First-principles data

In2Ga3AlAs6 (Cm, no. 8) ((001) biaxial strain, ε = +0.5%) was studied in GGA-PBEsol (remark: doubtful: the gap is so narrow that the bands may be crossed or inverted), where its calculated direct band gap equals 0.138 eV.

Within HSEsol, γ-Ba4Ta2O9 (P63/m, no. 176) is found to have a calculated direct band gap of 5.641 eV.

GaBP2 (P-4m2, no. 115) was studied in HSE06@PBE, where its calculated direct band gap equals 1.411 eV.

Within WC, GaAlN2 (Pmn21, no. 31) (uniaxially strained by +2.4% along [100], zero transverse strain) is found to have a calculated direct band gap of 2.642 eV.

Within r²SCANh, hexagonal lanthanum oxide is found to have a calculated direct band gap of 5.215 eV. As measured, La2O3 (C-form, Ia-3) has an optical gap of 5.6 eV (film, onset of strong absorption, UV absorption edge).

Within DFT-LDA, a sheet of W2S3Se (-1.5% uniaxial strain along a shortest lattice vector) is found to have a calculated direct band gap of 1.853 eV.

In2PAs (P-4m2, no. 115) was studied in GW (G0W0@PBE), where its calculated direct band gap equals 0.602 eV.

Within GLLB-SC, WMoS2Se2 (P3m1, no. 156) (uniaxially strained by +2% along [11-20], zero transverse strain) is found to have a calculated direct band gap of 1.617 eV. As measured, WMoS2Se2 (alloy, P63/mmc) has an optical gap of 1.74 eV (nanostructure, UV-Vis absorbance).

Mg3CdZn2Te6 (P3m1, no. 156) was studied in HSE06@PBE, where its calculated direct band gap equals 1.784 eV.

Within GGA-PBE, LaScAl2O6 (I-42m, no. 121) (pressure: 1.5 GPa) is found to have a calculated direct band gap of 3.096 eV.

Within LDA (VWN), WMoSe3Te (P3m1, no. 156) (uniaxial strain ∥ [1-100]: -2.25%) is found to have a calculated direct band gap of 1.101 eV.

Within GGA-PBEsol, 2H-gallium arsenide is found to have a calculated direct band gap of 0.438 eV. Measurements on GaAs (F-43m) find a band gap of 1.4 eV (300 K).

Within GGA-PBEsol, a 2D sheet of BePS3 is found to have a calculated direct band gap of 2.026 eV.

La2TaNbO8 (P2, no. 3) (uniaxial strain ∥ [001]: -1%) was studied in PBE0, where its calculated direct band gap equals 6.034 eV.

Within r²SCAN, Sc2GaAlO6 (Cm) (on the lattice of In2GaAlO6) is found to have a calculated direct band gap of 4.182 eV.

GaAl2P3 (P3m1, no. 156) was studied in r²SCANh, where its calculated direct band gap equals 2.994 eV.

Within GGA-PBE, In2GaP2As (Imm2, no. 44) ((001) biaxial strain, ε = -0.75%) is found to have a calculated direct band gap of 0.189 eV.

Within r²SCAN, a 2D sheet of bismuth selenide (Bi2Se3) is found to have a calculated direct band gap of 1.558 eV.

In2Ga6Se5S3 (P3m1, no. 156) was studied in revPBE+D3, where its calculated direct band gap equals 0.818 eV.

Within PBE0, TlAlSSe (R3m, no. 160) ((0001) biaxial strain, ε = +2.25%) (remark: doubtful: the step to a band edge, which was taken from another method's bands, may not hold here) is found to have a calculated direct band gap of 2.550 eV.

In2Ga3Al3N8 (Pm, no. 6) (+3.38% shear deformation between [001] and [010]) was studied in HSE06@PBE, where its calculated direct band gap equals 2.083 eV.

Ba2TiSnO6 (Pmm2) was studied in GGA-PBE, where its calculated direct band gap equals 2.172 eV.

YSc2N3 (Immm, no. 71) was studied in HSE, where its calculated direct band gap equals 1.535 eV.

MgZnO2 (P3m1) (+1.6% biaxial strain in the (0001) plane, other dimensions held) was studied in HSE06@PBE, where its calculated direct band gap equals 3.217 eV. When MgZnO2 (alloy, P63mc) is measured, the band gap is 4.5 eV (film).

Within DFT-LDA, rutile (titanium dioxide) ((001) biaxial strain, ε = +3%) is found to have a calculated direct band gap of 1.893 eV. Measurements on unstrained TiO2 (rutile, P42/mnm) find a smallest direct gap of 3.2 eV.

Within HSEsol, germanium monosulfide (GeS) (R3m, no. 160) is found to have a calculated direct band gap of 0.642 eV. Experimentally, GeS (Pnma) has a smallest direct gap of 1.7 eV (single crystal, 20 K, photoreflectance).

Within HSE06@PBE, SrCdF4 (P4/mmm, no. 123) is found to have a calculated direct band gap of 6.122 eV.

Within HSE, K2AuSbCl6 (Fm-3m, no. 225) is found to have a calculated direct band gap of 2.272 eV.

TeSe2 (P43212, no. 96) ((110) biaxial strain, ε = +2%) was studied in HSE03 (remark: doubtful: the step to a band edge, which was taken from another method's bands, may not hold here), where its calculated direct band gap equals 1.421 eV.

Within GW (G0W0@PBE), α-lithium nitride is found to have a calculated direct band gap of 2.050 eV.

indium(I) chloride (InCl) (Cmcm, no. 63) (uniaxial strain ∥ [010]: +2.4%) was studied in HSE06@PBE, where its calculated direct band gap equals 1.544 eV.

Within HSE06@PBE, Ta3SbO10 (P4mm) is found to have a calculated direct band gap of 3.466 eV.